DFT results

We ran rMS-RPBEl on Ti2CN (Pmma) and found that its DOS within ~0.2 eV of E_F is 0.413 states/eV per atom. When Ti2Pd2Au2InAl (P-4m2) is calculated with optB88-vdW, the computed electronic band gap is 0.00 eV. When TaNb3V6Al2 (R3m) is calculated with PET-OMat-S (machine-learned potential), the volume is 15.4 Å³/atom. We ran r2SCAN on intermetallic Ag5Cu3 (P4/mmm) and found that its lattice parameter a is 2.871 Å, its cell length c is 14.66 Å, its D_calc is 10.03 g/cm³, its avg. NN distance r_NN is 2.671 Å, its minimum first-shell coordination distance d_min of Ag is 2.691 Å and its longest Ag–X distance (X = first-shell neighbor) is 3.153 Å. When Cd6SSe2Te3 (Pm) is calculated with PBEsol (remark: without LO-TO splitting), the highest optical phonon frequency at Γ is 258 cm⁻¹. When YFe2Ga2C (P4/mmm) (-1.5% biaxial strain in the (001) plane) is calculated with r2SCAN, the lattice parameter a is 3.771 Å, the cell length c is 5.560 Å, the D_calc is 7.394 g/cm³, the avg. NN distance r_NN is 2.212 Å, the minimum first-shell coordination distance d_min of C is 1.885 Å and the longest C–X distance (X = first-shell neighbor) is 1.885 Å. We ran PBEsol on intermetallic W4Ag (I4/mmm) and found that its DOS within ~0.2 eV of E_F is 0.883 states/eV per atom, its Hill shear modulus is 82.72 GPa, its VRH Young's modulus is 223.6 GPa, its C11 is 331.2 GPa, its C12 is 237.6 GPa and its C13 is 211.5 GPa. When the calcium cadmium arsenide CaCd2As2 (P-3m1) is calculated with LDA, the volume is 22.5 Å³/atom. In the lab, CaCd2As2 (P-3m1) shows a volume of 23.99 Å³/atom (diffraction). When MoNi3Zn2 (P4/mmm) is calculated with LDA (remark: doubtful: it includes the strain energy of another functional's geometry), the formation energy per atom is -0.20 eV/atom. We ran PET-MAD-S 1.6 (machine-learned potential) on A15 Nb3Ir and found that its volume is 17.1 Å³/atom. Experimentally, it has a volume of 16.92 Å³/atom (diffraction). We ran LDA on the molybdenum tungsten titanium silicide Mo2WTiSi4 (Pmm2) and found that its DOS within ~0.2 eV of E_F is 0.488 states/eV per atom. When intermetallic Zr2MoPt (Fm-3m) is calculated with SevenNet-l3i5 (machine-learned potential), the Hill shear modulus is 33.75 GPa, the VRH Young's modulus is 95.46 GPa, the C11 is 226.8 GPa, the C12 is 165.1 GPa, the C44 is 35.84 GPa and the ν (Hill average) is 0.414. We ran OFR2 on the tantalum silicide TaSi (Cmcm) and found that its DOS within ~0.2 eV of E_F is 0.510 states/eV per atom and its Fermi-surface average of v_F is 5.521 10⁵ m/s. When TiAgZnCd (P4mm) is calculated with PBEsol, the formation energy per atom is -0.11 eV/atom. When Ba2ZrPdO6 (Fm-3m) is calculated with r²SCAN+D3(BJ), the static relative permittivity is 22.9. When the lead silicide PbSi3 (P-4m2) (in the SnSi3 lattice) is calculated with r2SCAN, the DOS within ~0.2 eV of E_F is 0.041 states/eV per atom. When the rubidium rhodium telluride RbRhTe2 (R3m) is calculated with PBEsol, the Debye temperature from elastic constants is 206.6 K. When Li2RaSiS4 (I-42m) is calculated with r²SCAN+D4 (remark: without LO-TO splitting), the highest optical phonon frequency at Γ is 509 cm⁻¹. When In3AlNP3 (Cm) (+5.4% shear strain between [001] and [010]) is calculated with PBEsol (remark: without LO-TO splitting), the highest optical phonon frequency at Γ is 480 cm⁻¹. When intermetallic Ir3SnPb2 (R32) is calculated with r2SCAN, the D_calc is 14.99 g/cm³, the avg. NN distance r_NN is 2.720 Å, the lattice parameter a is 7.075 Å, the cell length c is 17.01 Å, the avg. distance from Sn to its 6 NNs is 2.708 Å and the avg. distance from Pb to its 6 NNs is 2.774 Å. When BiRhI6 (C2) (-2.25% uniaxial strain along [100]) is calculated with HSE06+D3(BJ) (remark: doubtful: the k-points may have missed a band edge, or a crossing of bands), the computed electronic band gap is 1.72 eV. We ran HISS on intermetallic Zr5Ta (P-62m) and found that its volume is 22.6 Å³/atom. When In3GaSe3S (Cm) (under uniaxial strain of +1.5% in the [001] direction, other dimensions fixed) is calculated with SevenNet-0+D3(BJ) (machine-learned potential) (remark: without LO-TO splitting), the highest optical phonon frequency at Γ is 262 cm⁻¹. We ran PBEsol on Ca2In4Si3Ge (Cm) and found that its formation energy per atom is -0.19 eV/atom.